Computed values

Compound; Symmetry; Case; Method; Remark; Result; expt.
Zn2InAl3O8; Cm, #8; -1% uniaxial strain along [100]; PBEsol+D3(BJ); -; cell volume per atom 10.4 Å³/atom; -
SnGeSe2; -; sheet; MACE-MPA-0 (machine-learned potential); without LO-TO splitting; top zone-centre optical mode 214 cm^-1; -
W2CO; Cc; -; PBE; -; "shortest O–neighbor distance in the first coordination shell 2.170 Å; maximum first-shell O–neighbour separation r_max 2.426 Å"; -
Y2CoZn4Pb4; Pmm2, #25; -1% biaxial strain in the (010) plane; PBE; -; "maximum first-shell Pb–neighbour separation r_max 3.489 Å; ε⊥ (normal to the (010) plane) 0.897 %"; -
SnSi2O6; C2, #5; -; mBJ; doubtful; hole effective mass (harmonic mean over directions) 3.594 m_0; -
LaIn3; Pm-3m, #221; -; PBEsol; -; cell volume per atom 26.0 Å³/atom; -
zinc-blende BeS; F-43m, #216; -2% uniaxial strain along [001]; PBE0@PBE; -; calculated lowest direct bandgap 7.477 eV; -
ordered NiSi0.25Ge0.75; Pmn2_1, #31; -3% uniaxial strain along [001]; r2SCAN; doubtful; strain energy per atom 4.753 meV atom⁻¹; -
WS2; -; freestanding sheet, +1.5% biaxial strain in its plane; revPBE; -; ionization potential 5.42 eV; -
GaSb; F-43m, #216; on the lattice of InSb; PW91; -; "VRH shear modulus G 20.38 GPa; Young's modulus E in the Hill approximation 42.27 GPa; elastic constant C11 38.08 GPa; elastic constant C12 3.78 GPa; elastic constant C44 22.88 GPa; polycrystalline Poisson's ratio ν (Hill average) 0.037"; "unstrained GaSb (phase not stated): shear modulus = 34.2 GPa (isotropic average); unstrained GaSb (sphalerite, F-43m): Young's modulus = 76 GPa, Poisson's ratio = 0.3"
Ba2ZrPbO6; P4/mmm; -; PBEsol; -; cell volume per atom 15.1 Å³/atom; -
CdSnO3; Cm, #8; -; MACE-MPA-0 (machine-learned potential); -; softest optical mode frequency at q = 0 (negative if unstable) 39.26 cm^-1; -
C2Ge5Si5; Pm; -; GFN1-xTB (tight binding); doubtful: it relaxed to a cell whose proportions differ from the given one's by over 8%; "VRH shear modulus G 36.74 GPa; Young's modulus E in the Hill approximation 96.22 GPa"; -
cubic LaAlO3; Pm-3m, #221; +2% biaxial strain in the (001) plane; revPBE+D3(BJ); -; cell volume per atom 11.1 Å³/atom; unstrained LaAlO3 (Pm-3m): volume = 11.08 Å³/atom (diffraction)
Sn2GeSiN4; Pmc2_1, #26; -; PBE; doubtful: it includes the strain energy of another functional's geometry; heat of formation -0.11 eV/atom; -
Ru2CoNiSi8; Cm, #8; -; PBEsol; -; cell volume per atom 13.6 Å³/atom; -
GaAlAsSb; P3m1; -; PBE0; -; calculated band gap Eg 1.32 eV; -
Li4AsCl; R-3m, #166; -; PBEsol; -; "density 2.027 g/cm^3; mean nearest-neighbor separation 2.497 Å; cell length a 4.290 Å; cell length c 21.30 Å; mean bond length between the As site and its 8 nearest neighbours 2.490 Å"; -
CuIrAl; Pmmm, #47; -; PET-OMat-S (machine-learned potential); without LO-TO splitting; top zone-centre optical mode 391 cm^-1; -
ordered Si0.5Sn0.5; F-43m, #216; at 2 GPa; r2SCAN; -; enthalpy relative to the I-4m2 phase -251.4 meV atom⁻¹; -
IrCu3; Pmm2, #25; -; PBEsol; -; heat of formation 0.11 eV/atom; -
BaLa2TiO6; R32, #155; at 4 GPa; r2SCAN0; -; calculated band gap Eg 4.49 eV; -
ScBN2; P4/mmm, #123; -; PBEsol; without LO-TO splitting; top zone-centre optical mode 720 cm^-1; -
GeS; -; freestanding sheet, on the lattice of GeSe; r2SCAN+rVV10; -; ionization potential 5.27 eV; -
ordered In0.5Al0.5P; P-4m2, #115; -; PET-OMAD-S (machine-learned potential); -; cell volume per atom 22.8 Å³/atom; -
WMo2; P-3m1, #164; -1% biaxial strain in the (0001) plane; LDA; -; cell volume per atom 15.0 Å³/atom; -
SrB6; Pm-3m, #221; -; MACE-MPA-0 (machine-learned potential); -; cell volume per atom 10.4 Å³/atom; -
ordered Sn0.25Si0.25Ge0.5; I-42d, #122; -; PET-MAD-S 1.6 (machine-learned potential); -; cell volume per atom 24.7 Å³/atom; -
Li4AlTaO6; Amm2; +1.5% biaxial strain in the (100) plane; PET-MAD-S 1.6 (machine-learned potential); -; cell volume per atom 10.7 Å³/atom; -
ordered Si2.5Ge0.5N4; Pm, #6; +4.5% biaxial strain in the (001) plane, other dimensions held; PBE; -; electron effective mass 0.39 m_0; -
CuMnP; P4/nmm, #129; -; WC; -; "density of states N(E) averaged over approximately EF ± 0.2 eV 0.269 states/eV per atom; largest atomic spin magnetic moment 3.029 μB"; -
YSc2In2N5; R-3m, #166; -1.5% biaxial strain in the (0001) plane; PBE; -; "cell length a 3.281 Å; cell length c 40.15 Å; density 6.368 g/cm^3; mean nearest-neighbor separation 2.306 Å; shortest N–neighbor distance in the first coordination shell 2.264 Å; maximum first-shell N–neighbour separation r_max 2.354 Å"; -